MgHg2Zn2S5 in #160 was studied in mBJ, where its computed E_gap equals 1.84 eV.

MgZn2O3 in #119 was studied in hybrid DFT (HSE06), where its computed E_g (direct) equals 3.167 eV. In experiments on MgZn2O3 (alloy, P63mc), the band gap is 3.99 eV (film, optical transmission).

Within DFT-PBEsol, SbSO3F in P21/m is found to have an E_form of -1.46 eV atom⁻¹.

Within HSE12s, NiAs-type AuSn (+1% [11-20] uniaxial strain) (remark: doubtful: differences from other cells or methods may come from unequal k-meshes, smearings or other settings) is found to have an E_strain of 0.552 meV/atom and a uniaxial stress (+ tensile, − compressive) of 0.796 GPa.

Within rSCAN, B4 zinc oxide is found to have a V/N of 11.8 Å³/atom. In the lab, ZnO (P63mc) shows a volume of 11.80 Å³/atom (diffraction).

Within B3PW91, KLuO2 in #194 (+2.25% shear, axes [1-100] and [11-20]) is found to have a computed E_g (direct) of 5.644 eV.

Within PET-OMat-S+D3(BJ) (machine-learned potential), PbCl4 in I-42m (remark: without LO-TO splitting) is found to have a maximum zone-center phonon frequency (no LO-TO splitting) of 315 cm⁻¹.

HfZrCN in #109 was studied in DFT-PBEsol, where its electronic DOS in a window of about ±0.2 eV centered on the Fermi energy equals 0.231 states/eV per atom, its Voigt–Reuss–Hill shear modulus equals 193.6 GPa, its Young's modulus (Voigt–Reuss–Hill average) equals 465.2 GPa, its elastic constant C11 equals 573.3 GPa, its elastic constant C12 equals 109.0 GPa and its elastic constant C13 equals 106.3 GPa.